[GGA-PBEsol] AgCo2 (I4/mmm, #139), -3.6% biaxial strain parallel to (001): average volume per atom = 12.3 Å³ per atom
[rev-vdW-DF2] BrF3 (Cmc21, #36), [001] axis strained uniaxially by +2%: average volume per atom = 15.7 Å³ per atom; vs measured: unstrained BrF3 (Cmc21): volume = 16.07 Å³/atom (diffraction)
[GGA-PBEsol] HfTiSn2O8 (P3m1) (remark: doubtful): directional harmonic mean hole mass ⟨1/mh*⟩⁻¹ = 3.034 mₑ
[GGA-PBE] PtCuIrRu (P4mm, #99): near-Fermi-level density of states (DOS, window half-width ≈ 0.2 eV) = 0.703 states/eV per atom, avg. Fermi velocity vF = 4.631 10⁵ m/s
[GFN1-xTB (tight binding)] ReMo3S8 (P-6m2, #187), pressure: 1 GPa (remark: doubtful: it relaxed to a cell whose proportions differ from the given one's by over 8%): average volume per atom = 17.4 Å³ per atom
[MACE-MPA-0 (machine-learned potential)] Cu4Ni2Co (Imm2, #44), [010] axis strained uniaxially by +0.75%: E(ε) − E(0) = 0.205 meV per atom, uniaxial normal stress (compression negative) = 0.772 GPa
[LDA] hexagonal diamond Sn (P63/mmc, #194) (remark: without LO-TO splitting): highest optical phonon frequency at Γ = 193 cm^-1; vs measured: Sn (beta-Sn, body-centred tetragonal, I41/amd): highest zone-centre phonon = 125.1 cm⁻¹ (300 K, Raman scattering)
[GGA-PBE] rock-salt ScAs (Fm-3m): lattice constant a = 5.489 angstrom, ρ = 4.815 g cm⁻³, average nearest-neighbor distance ⟨dNN⟩ = 2.744 angstrom; vs measured: a = 5.464 Å (rock salt (NaCl-type), 300 K, powder XRD)
[GFN1-xTB (tight binding)] δ′-Ti2N, -0.8% biaxial strain parallel to (001): E(ε) − E(0) = 0.897 meV per atom, ⟨σ∥⟩ (tension positive) = -1.819 GPa
[HSE] HfNF (F-43m, #216), [111] axis strained uniaxially by -2.4%: computed VBM–CBM gap = 5.41 eV
[r²SCAN] Ti2PbSrO6 (P4/mmm, #123), +1.5% biaxial strain parallel to (001): lattice constant a = 3.984 angstrom, unit-cell edge length c = 7.778 angstrom, ρ = 6.543 g cm⁻³, average nearest-neighbor distance ⟨dNN⟩ = 2.130 angstrom, shortest Sr–neighbor distance in the first coordination shell = 2.760 angstrom, maximum first-shell bond length around strontium = 2.817 angstrom
[PET-OMat-S (machine-learned potential)] AuSrAs (P63/mmc, #194) (remark: without LO-TO splitting): highest optical phonon frequency at Γ = 150 cm^-1
[GGA-PBEsol] Sn2Si4C3Ge3 (Cm, #8), biaxially strained by +2.4% in the (010) plane, cell otherwise fixed: computed VBM–CBM gap = 0.00 eV
[GGA-PBEsol] Zn3MgHg2Se6 (Cm, #8): ΔEf = -0.59 eV atom⁻¹
[r²SCAN] GaIn3 (Cmmm, #65), -4.5% biaxial strain parallel to (100) (remark: doubtful): E(ε) − E(0) = 14.85 meV per atom
[PBE+D3(BJ)] K2GeBr6 (P4/mnc), on the lattice of K2SnBr6 (remark: doubtful): directional harmonic mean hole mass ⟨1/mh*⟩⁻¹ = 1.373 mₑ
[GGA-PBEsol] Sn3SeTe2 (P-3m1, #164) (remark: doubtful: it includes the strain energy of another functional's geometry): ΔEf = -0.32 eV atom⁻¹
[SCAN] YAl2 (Fd-3m): near-Fermi-level density of states (DOS, window half-width ≈ 0.2 eV) = 0.528 states/eV per atom
[GGA-PBEsol] Sc3Y2N5 (R-3m, #166), biaxially strained by -2.25% in the (10-10) plane, cell otherwise fixed: E(ε) − E(0) = 20.35 meV per atom, ⟨σ∥⟩ (tension positive) = -12.02 GPa
[GGA-PBE] IrMoTi2Si4 (Pm, #6), -4.5% biaxial strain parallel to (001) (remark: doubtful: the average over energy may be far from the value at the Fermi level itself, and can even change the other way): near-Fermi-level density of states (DOS, window half-width ≈ 0.2 eV) = 0.487 states/eV per atom
[LDA] Ni5Pd3 (Pm, #6), +2.4% biaxial strain parallel to (001): computed VBM–CBM gap = 0.00 eV
[GGA-PBEsol] Pd2SiGe (P21, #4) (remark: doubtful: it relaxed to a cell whose proportions differ from the given one's by over 8%): average volume per atom = 14.9 Å³ per atom
[PET-OMAD-S (machine-learned potential)] AlB2-type TiB2 (P6/mmm): VRH shear modulus G = 248.4 GPa, modulus of elasticity (Hill average) = 555.1 GPa, C11 = 635.3 GPa, C12 = 61.73 GPa, C13 = 90.31 GPa, C33 = 443.8 GPa; vs measured: shear modulus = 263 GPa (isotropic average), Young's modulus = 560 GPa (ceramic, >95% dense), C11 = 654.4 GPa (single crystal, 300 K), C12 = 56.5 GPa (single crystal, 300 K, rectangular parallelepiped resonance), C13 = 93 GPa (single crystal, dynamic resonance), C33 = 440 GPa (single crystal)
[GGA-PBE] PbSnSi (C2/m, #12): near-Fermi-level density of states (DOS, window half-width ≈ 0.2 eV) = 0.395 states/eV per atom